First-principles data

## cobalt boride CoB in Cmcm, orthorhombic
r2SCAN meta-GGA results
volume: 7.6 Å³ per atom
experimental value: CoB (Pnma): volume 7.86 Å³/atom (diffraction)

## ordered Mg0.5Hg0.5Se0.75Te0.25 in R3m, rhombohedral, ε_biax = -2% in the (11-20) plane
MACE-MPA-0 (machine-learned potential) results
volume: 30.2 Å³ per atom

## Hf4AuGeC2 in P-6m2, hexagonal
DFT (PBEsol) results
volume: 15.8 Å³ per atom

## intermetallic W8Pd in I4/mmm, tetragonal
HISS results
volume: 15.7 Å³ per atom